{"compound": "B4P3As", "space_group": "I-42m", "method": "DFT-LDA", "CBM effective mass [m_e]": 0.34}
{"compound": "Li4HF3", "space_group": "Pm-3m, #221", "system": "uniaxial strain ε = -1.5% along [111]", "method": "rSCAN", "CBM effective mass [m_e]": 1.23}
{"compound": "CsK2AsO4", "space_group": "I-42m, #121", "system": "uniaxial strain ε = -1% along [110]", "method": "DFT (PBEsol)", "CBM effective mass [m_e]": 0.43}
{"compound": "InAl5P6", "space_group": "C222", "system": "-0.75% biaxial strain in the (001) plane", "method": "r2SCAN meta-GGA", "CBM effective mass [m_e]": 0.34}
{"compound": "Ag2HgSiS2Se2", "space_group": "C2, #5", "method": "DFT (PBEsol)", "remark": "doubtful: the gap is so narrow that the bands may be inverted", "CBM effective mass [m_e]": 0.10}
{"compound": "Ba5BiSbO2", "space_group": "Cm, #8", "method": "HSE06 hybrid DFT", "CBM effective mass [m_e]": 0.71}
{"compound": "YLuMg2P2O2", "space_group": "P2/m", "method": "DFT (PBEsol)", "CBM effective mass [m_e]": 0.38}
{"compound": "Li2SnGeS4", "space_group": "Cm, #8", "system": "(100) plane strained biaxially by -1.5%, remaining dimensions unchanged", "method": "HSE06 hybrid DFT", "CBM effective mass [m_e]": 0.44}
{"compound": "CaB2F8", "space_group": "P-3m1, #164", "system": "(0001) plane strained biaxially by +1.6%, remaining dimensions unchanged", "method": "rev-vdW-DF2", "CBM effective mass [m_e]": 0.84}
{"compound": "SrTiO3", "space_group": "P4mm, #99", "experimental value": "SrTiO3 (Pm-3m): electron mass = 1.8 mₑ (roughly, a density-of-states mass, at light doping, below 9 K, from the electronic specific heat, on Nb-doped single crystals)", "method": "rev-vdW-DF2", "CBM effective mass [m_e]": 0.57}
{"compound": "AsSBr", "space_group": "P-1, #2", "method": "rVV10", "remark": "doubtful: the cells may differ in a second way, such as a distortion that only some of them made, so their differences needn't come from the stated change", "CBM effective mass [m_e]": 0.33}
{"compound": "SrAg2S2", "space_group": "C2/c, #15", "method": "r2SCAN meta-GGA", "CBM effective mass [m_e]": 0.29}